DFT results

Compound; measured; Theory; Volume [Å³ per atom]
hexagonal boron nitride; volume 9.04 Å³/atom (diffraction); vdW-DF-C09; 9